Computed values

| Crystal | Space group | Case | Functional | Remark | Result | observed |
|---|---|---|---|---|---|---|
| ordered GdSe₀.₅Te₀.₅ | #166 | - | SevenNet-l3i5 (machine-learned potential) | - | heat of formation -1.64 eV/atom | - |
| trigonal ordered Mg<sub>0.25</sub>Zn<sub>0.75</sub>O | P3m1, trigonal | -3.6% biaxial strain in (0001), no Poisson relaxation | RPBE | doubtful: the differences between the cells may be largely numerical noise or rounding | CBM effective mass 0.26 m_e | - |
| rhombohedral BaMgSeTe | R3m, rhombohedral | - | optB86b-vdW | - | theoretical band-gap energy 1.69 eV | - |
| h-BN | P63/mmc | +3% biaxial strain in the (0001) plane, other dimensions held | GLLB-SC | - | theoretical minimum direct band gap 6.071 eV | BN (hexagonal (layered), P63/mmc): smallest direct gap 6.42 eV (film, 300 K, photocurrent excitation spectroscopy) |
| triclinic lithium zinc titanium hydride (Li<sub>2</sub>ZnTiH<sub>8</sub>) | P-1, triclinic | - | PBEsol | - | longest Li–neighbour distance in the first coordination sphere 2.204 angstrom | - |
| monoclinic ordered CoGe<sub>0.5</sub>Si<sub>0.5</sub> | P2<sub>1</sub>, monoclinic | uniaxial strain ε = +1.5% along [100] | revPBE | - | theoretical band-gap energy 0.00 eV | - |
| hexagonal Ti<sub>3</sub>Co<sub>3</sub>Ge<sub>2</sub>Si | P-6, hexagonal | - | SevenNet-l3i5 (machine-learned potential) | - | atomic volume 13.5 Å3/atom | - |
| trigonal In<sub>2</sub>GaP<sub>2</sub>Sb | P3m1, trigonal | - | PBEsol | doubtful | Hill-averaged shear modulus G<sub>H</sub> 30.14 GPa; VRH Young's modulus 77.34 GPa; single-crystal elastic constant C11 104.9 GPa; single-crystal elastic constant C12 38.09 GPa; single-crystal elastic constant C13 32.85 GPa; single-crystal elastic constant C33 118.0 GPa | - |
| ramsdellite MnO2 | Pnma | - | PBEsol | - | density 4.921 g/cm3; ⟨d<sub>NN</sub>⟩ 1.863 angstrom; a-axis lattice constant 9.204 angstrom; lattice constant b 2.833 angstrom; unit cell dimension c 4.500 angstrom; average distance from the O site to its 3 nearest neighbors 1.881 angstrom | density 4.87 g/cm³ (ramsdellite, X-ray density), a = 9.273, b = 2.864, c = 4.522 Å (298 K, time-of-flight neutron powder diffraction, on the paper's own axes) |
| rhombohedral ZnSiPAs | R3m, rhombohedral | - | PET-OMat-S (machine-learned potential) | - | atomic volume 21.0 Å3/atom | - |
| orthorhombic zirconium nickel hydride (ZrNiH<sub>2</sub>) | Cmmm, orthorhombic | - | PBE | - | near-Fermi-level density of states (DOS, window half-width ≈ 0.2 eV) 0.450 states/eV per atom | - |
| trigonal ScGe<sub>2</sub>SbTe<sub>5</sub> | P3m1, trigonal | +1.5% isotropic strain within the (0001) plane | rev-vdW-DF2 | - | a-axis lattice constant 4.277 angstrom; unit cell dimension c 16.86 angstrom; density 5.908 g/cm3; ⟨d<sub>NN</sub>⟩ 2.947 angstrom; shortest Te–X distance (X in the first shell) 2.900 angstrom; longest Te–neighbour distance in the first coordination sphere 3.268 angstrom | - |
| rhombohedral ordered AlAs<sub>0.5</sub>Sb<sub>0.5</sub> | R3m, rhombohedral | +1.2% [0001]/[1-100] shear strain | PBE | - | strain energy 0.352 meV/atom; shear stress τ 0.350 GPa | - |
| monoclinic scandium gallium oxide (ScGaO<sub>3</sub>) | C2/m, monoclinic | - | SCAN | doubtful: it includes the strain energy of another functional's geometry | heat of formation -3.02 eV/atom | - |
| nickel bismuth telluride (NiBi<sub>2</sub>Te<sub>4</sub>) | - | two-dimensional (2D) nanosheet | PBE | - | theoretical band-gap energy 0.00 eV | - |
| hexagonal ordered PtSb<sub>0.5</sub>As<sub>0.5</sub> | P-6m2, hexagonal | -2% isotropic strain within the (0001) plane | PBEsol | - | atomic volume 18.8 Å3/atom | - |
| orthorhombic Zr<sub>2</sub>TiSiO<sub>8</sub> | Cmmm, orthorhombic | uniaxial strain ε = -1% along [100] | rigid-ion Morse (force field) | - | atomic volume 11.0 Å3/atom | - |
| Ba2ZrTiO6 | Fm-3m | at 10 GPa | PBE | without LO-TO splitting | highest-frequency Γ mode without LO–TO splitting 817 cm-1 | - |
| rhombohedral CdSiN<sub>2</sub> | R3m, rhombohedral | -0.5% isotropic strain within the (0001) plane | PBEsol | - | strain perpendicular to the (0001) plane 0.263 % | - |
| monoclinic tantalum niobium molybdenum sulfide (TaNbMo<sub>2</sub>S<sub>8</sub>) | Pm, monoclinic | uniaxial strain ε = -3.6% along [010] | r2SCAN+D3(BJ) | - | near-Fermi-level density of states (DOS, window half-width ≈ 0.4 eV) 0.462 states/eV per atom; strain energy 16.93 meV/atom; uniaxial normal stress (compression negative) -8.377 GPa | - |
| rhombohedral ordered Si<sub>3.5</sub>Ge<sub>0.5</sub>C<sub>3</sub> | R3m, rhombohedral | - | rev-vdW-DF2 | - | a-axis lattice constant 3.069 angstrom; unit cell dimension c 62.88 angstrom; density 3.315 g/cm3; ⟨d<sub>NN</sub>⟩ 1.929 angstrom; shortest Si–X distance (X in the first shell) 1.883 angstrom; longest Si–neighbour distance in the first coordination sphere 1.901 angstrom | - |
| orthorhombic platinum nickel sulfide (PtNiS<sub>2</sub>) | Pmmm, orthorhombic | +3% isotropic strain within the (001) plane | SevenNet-l3i5 (machine-learned potential) | - | atomic volume 18.1 Å3/atom | - |
| hexagonal ordered CaS<sub>0.5</sub>Se<sub>0.5</sub> | P-6m2, hexagonal | - | PBE | - | static dielectric constant κ 8.4 | - |
| orthorhombic barium strontium zirconium oxide (Ba<sub>4</sub>SrZr<sub>5</sub>O<sub>15</sub>) | Cmmm, orthorhombic | +0.75% isotropic strain within the (001) plane | rigid-ion Morse (force field) | - | atomic volume 14.9 Å3/atom | - |
| rutile-type CaBr2 | P42/mnm | - | PBEsol | without LO-TO splitting | highest-frequency Γ mode without LO–TO splitting 206 cm-1 | - |
| Pb2HfSnO6 | P4/mmm | - | r2SCAN | - | theoretical minimum direct band gap 2.916 eV | - |
| orthorhombic barium aluminum titanium oxide (BaAl<sub>2</sub>TiO<sub>6</sub>) | Imm2, orthorhombic | - | PBE | - | harmonic average of the effective mass of holes over crystal directions 1.210 m_e | - |
| monoclinic scandium indium nitride (Sc<sub>5</sub>InN<sub>6</sub>) | P2/m, monoclinic | uniaxial strain ε = -1% along [010] | MACE-MPA-0 (machine-learned potential) | without LO-TO splitting | highest-frequency Γ mode without LO–TO splitting 630 cm-1 | - |
| Pb3Se2Te | Immm | -0.8% uniaxial strain along [010] | PBE | - | a-axis lattice constant 4.476 angstrom; lattice constant b 6.308 angstrom; unit cell dimension c 13.45 angstrom; density 7.936 g/cm3; ⟨d<sub>NN</sub>⟩ 3.116 angstrom; shortest Pb–X distance (X in the first shell) 3.100 angstrom | - |
| SiGe | Imm2 | -0.8% uniaxial strain along [100] | PET-MAD-S 1.6 (machine-learned potential) | - | strain energy 0.539 meV/atom; uniaxial normal stress (compression negative) -1.019 GPa | - |
| orthorhombic intermetallic K<sub>2</sub>AgBi | Cmcm, orthorhombic | uniaxial strain ε = +0.75% along [100] | PBEsol | - | CBM effective mass 0.16 m_e | - |
| trigonal ordered In<sub>0.5</sub>Ga<sub>0.5</sub>N | P3m1, trigonal | +2% isotropic strain within the (0001) plane | PBEsol | - | strain energy 8.889 meV/atom; avg. in-plane stress (+ = tension) 5.598 GPa | - |